Simulation summary

We ran PET-OMat-S (machine-learned potential) on Pb2GeCdTe4 (space group Cmmm) (remark: without LO-TO splitting) and found that its maximum zone-center phonon frequency (no LO-TO splitting) is 122 cm⁻¹.
We ran BEEF-vdW on Mg2In2S3Te2 (space group P-3m1) and found that its average electron effective mass is 0.35 m0.
When C5FeS5 (space group C2/c) (at 6 GPa) is calculated with rVV10, the atomic volume is 17.1 Å³/atom.
When MgAuP (space group P63/mmc) is calculated with MACE-MPA-0 (machine-learned potential), the enthalpy of formation is -0.25 eV/atom.
When Zr6FeCd5 (space group Immm) is calculated with r²SCAN-L, the calculated energy band gap is 0.00 eV.
In the lab, RhSn (P213) shows a volume of 16.92 Å³/atom (diffraction). When RhSn (space group C2/m) is calculated with r²SCAN, the atomic volume is 17.4 Å³/atom.
When Co5Al6 (space group Immm) is calculated with PET-OMat-S (machine-learned potential), the Voigt–Reuss–Hill shear modulus is 97.54 GPa, the E_Hill is 242.2 GPa, the polycrystalline Poisson's ratio ν (Hill average) is 0.242, the polycrystalline P-wave velocity is 7.192 km/s, the S-wave velocity of the polycrystalline material is 4.198 km/s and the Debye characteristic temperature from elastic data is 598.0 K.
When Ta2Ni3PdAu2 (space group I212121) is calculated with HSE06, the electronic DOS in a window of about ±0.4 eV centered on the Fermi energy is 0.474 states/eV per atom.
When MnCo2Ni9 (space group P4/mmm) (at 4 GPa) is calculated with HSE06, the spin polarization near EF is -25.89 % and the largest local spin magnetic moment μ_spin is 3.901 μB.
We ran PBEsol on Li3NbS2Se2 (space group Cc) (Cc order with 67% unlike pairs) (remark: doubtful: a label or description may not fit the structure that was computed) and found that its ΔE vs. Cmm2 order is 0.730 meV per atom.
When FeIr2Zn (space group P4/mmm) is calculated with LDA (remark: not the ground state), the electronic DOS in a window of about ±0.2 eV centered on the Fermi energy is 0.897 states/eV per atom, the mean carrier speed at the Fermi energy is 3.777 10⁵ m/s, the spin polarization near EF is 14.93 % and the largest local spin magnetic moment μ_spin is 1.429 μB.
We ran HSE06 on Hf2SiGeO8 (space group Pmma) (remark: doubtful: two programs disagree under PBEsol) and found that its unit cell dimension a is 6.383 angstrom, its unit-cell parameter c is 13.11 angstrom and its mean distance between the hafnium site and the 6 closest atoms is 2.052 angstrom.